Calculated properties

| compound | symmetry | case | measured | functional | remark | result |
|---|---|---|---|---|---|---|
| SrLaRu2Si2 | P4mm, tetragonal | neutral point defect Ru_La, 24-atom simulation cell | - | HSE03+SOC | - | average DOS within approximately ±0.4 eV of the Fermi level 0.568 states/eV per atom |
| TiNiPt2Al2 | Pm, monoclinic | - | - | r2SCAN | doubtful: the average over energy may be far from the value at the Fermi level itself, and can even change the other way | average DOS within approximately ±0.4 eV of the Fermi level 0.646 states/eV per atom |
| YTiNbIr2 | I-4m2, tetragonal | - | - | PBEsol | - | volume per atom 19 Å^3/atom |
| Mg2CuInSe4 | Cm | Sn substituting for In, 1 in 6 | - | MACE-MPA-0 (machine-learned potential) | - | ΔE_sub 0.8 eV |
| BaCa3Pd | I4mm | Au substituting for Pd, 1 in 5 | - | HSE06 | - | calculated energy gap between occupied and unoccupied states 0.000 eV |
| Ni3GeSi2 | - | slab model of the (001) surface, t_film ≈ 8 Å, surface ∥ parent {101}_tet, Pt replacing the outermost Ni | - | PBEsol | - | mean nearest-neighbor separation 2.328 angstrom; vertical distance between the top and bottom atoms 7.142 angstrom; nearest-neighbour distance from a substitution site to the rest of the slab 2.309 angstrom |
| MgZrCo4 | F-43m | neutral Zr-on-Co antisite, 24-atom cell | - | HSE06 | - | average DOS within approximately ±0.4 eV of the Fermi level 0.359 states/eV per atom; spin polarisation near the Fermi level -5.78 %; total spin moment per cell 20.15 μB; largest atomic spin magnetic moment 1.867 μB |
| MgAl2O4 (magnesium aluminate) | Cmcm, orthorhombic | point defect C_O (next to 3 Al), 4.17% C doping | - | r2SCAN | doubtful | calculated maximum gap around the Fermi energy 2.510 eV |
| Cr2PdTe6 | P-31m, trigonal | nanosheet, 2L | - | r²SCAN+rVV10 | - | mean nearest-neighbor separation 2.695 angstrom; vertical distance between the top and bottom atoms 9.113 angstrom; mean layer spacing 6.012 angstrom |
| Mn7CdO12 | Im-3, cubic | neutral point defect Vac_O, 40-atom simulation cell | - | r²SCAN+rVV10 | doubtful: the average over energy may be far from the value at the Fermi level itself, and can even change the other way | spin polarisation near the Fermi level 82.21 % |
| Hf4S5Se2Te | Cm, monoclinic | - | - | MS-PBEl | doubtful: the average over energy may be far from the value at the Fermi level itself, and can even change the other way | average DOS within approximately ±0.4 eV of the Fermi level 0.161 states/eV per atom |
| Fe4Co3PtNi2 | Amm2, orthorhombic | - | - | PBEsol | - | magnetic moment 1.6 μB/atom |
| VTaO4 | P2/c, monoclinic | neutral point defect Va_V, 24-atom simulation cell | - | HISS | - | calculated energy gap between occupied and unoccupied states 3.354 eV; total spin moment per cell 3 μB; largest atomic spin magnetic moment 0.858 μB |
| delafossite ScCuO2 | R-3m, rhombohedral | point defect Lu_Sc, site fraction 1/7 | - | MACE-MPA-0 (machine-learned potential) | - | ΔE_sub -0.3 eV |
| InGa4As4Sb | Cm, monoclinic | - | - | PBEsol | without LO-TO splitting | highest phonon wavenumber at q = 0 (without LO–TO splitting) 256 1/cm |
| NiAs-type nickel polonide(10-10) | - | 10.8 Å thick film | - | HSE06 | - | average DOS within approximately ±0.2 eV of the Fermi level 0.407 states/eV per atom |
| HfSc5Au8 | Cmmm, orthorhombic | - | - | PBEsol | doubtful: the average over energy may be far from the value at the Fermi level itself, and can even change the other way | average DOS within approximately ±0.4 eV of the Fermi level 0.732 states/eV per atom |
| Cs5AgO2Te | P4/mmm | - | - | MS2 | doubtful | harmonic average of the effective mass of holes over crystal directions 1.776 m_0 |
| K2O | P-3m1 | - | K2O (Fm-3m): volume 22.22 Å³/atom (diffraction) | B3PW91 | - | volume per atom 34 Å^3/atom |
| CuSO4 | P21/m | - | - | r²SCAN+D3(BJ) | not the ground state; doubtful | harmonic average of the effective mass of holes over crystal directions 2.917 m_0 |
| Pd4Ge4Se3S | P1 | - | - | HSE06 | doubtful: it includes the strain energy of another functional's geometry | mixing energy relative to PdGeS and PdGeSe in the Pca21 structure 6.928 meV atom⁻¹ |
| Fe5O8(110) | C2/m, monoclinic | 14.3 Å thick film | - | HSE06 | doubtful: it includes the strain energy of another functional's geometry | surface energy σ 1.0 J/m^2 |
| Ag2ZnGeS4 | Pmn21 | (010) surface, 13.9 Å film | - | vdW-DF2 | doubtful: it includes the strain energy of another functional's geometry | surface energy σ 0.3 J/m^2 |
| SrAu2Al2 | P4/nmm | - | - | r2SCAN | - | cell parameter a 4.474 angstrom; cell length c 10.60 angstrom |